At the r2SCAN meta-GGA level, the (101) surface of Sc5GeSe5 [C2/m] shows an E_vac − EF of 3.82 eV. According to r2SCAN meta-GGA, tetragonal YOF has a net magnetization of 0.00 μ_B/atom. According to Boltzmann equation in r2SCAN+U, Dy₂MnPdO₆ [P2₁/c, no. 14] (remark: without scattering by spins) has a r2SCAN+U Boltzmann-transport phonon thermal conductivity anisotropy factor (highest/lowest direction) at T = 300 K of 1.34, a minimum over directions of the lattice thermal conductivity κl at 300 K from Boltzmann transport using r2SCAN with a Hubbard U correction of 3.87 W/m-K and an orientation-averaged phonon thermal conductivity at T = 300 K from r²SCAN+U Boltzmann transport calculations of 4.60 W/m-K. According to r2SCAN meta-GGA, Sb3Te2 [P-3m1] has a net magnetization of 0.00 μ_B/atom. At the Ziman's formula (on r2SCAN's electron-phonon coupling, with PBEsol's spin-orbit correction) level, antiperovskite Ca₃TlN shows a phonon-limited TCR at 300 K (r2SCAN, including any SOC correction) of 0.359 % per K. According to r2SCAN meta-GGA, KSrNb₂O₆ [P4/mmm, no. 123] has a lowest intraband plasma frequency over all polarization directions of 3.64 eV, a largest plasma energy ħω_p along any direction of 3.74 eV, a ρλ product of 21.2 10⁻¹⁶ Ω m², a resistivity–mean free path product along the most favorable axis of 21.1 10⁻¹⁶ Ω m², a highest ρλ among the transport axes of 21.3 10⁻¹⁶ Ω m² and an rms electron velocity at the Fermi level of 5.92 10⁵ m/s. According to HSE06 hybrid DFT, RbTe [P63/mmc] has a theoretical bandgap energy of 0.00 eV. At the r2SCAN meta-GGA level, Nb₃Au₂ [I4/mmm, no. 139] shows a ΔHf of -0.19 eV per atom. Measurements on RuSn2 (I4/mcm) find a volume of 19.37 Å³/atom (diffraction). At the DFT (PBEsol) level, RuSn₂ [I4/mcm, no. 140] shows a mean atomic volume of 19.2 Å^3/atom. At the anisotropic Eliashberg theory in r2SCAN level, Ti2V2C3 [C2/m] shows an anisotropic Migdal–Eliashberg critical temperature Tc calculated with r²SCAN of 0.0 K. At the r2SCANh level, SrGaTaO₅ [C2/c, no. 15] shows a high-frequency relative permittivity of 3.71, a lowest optical phonon frequency at Γ of 66 cm⁻¹ and a highest zone-centre vibrational frequency including the LO shift of 926 cm⁻¹. According to r2SCAN meta-GGA, Ag₆BiF₁₂ [R-3, no. 148] has a crystallographic density Dx of 6.10 g/cm3, an energy relative to the most stable decomposition products of 39 meV/atom and a crystal binding energy relative to isolated atoms of 3.08 eV per atom.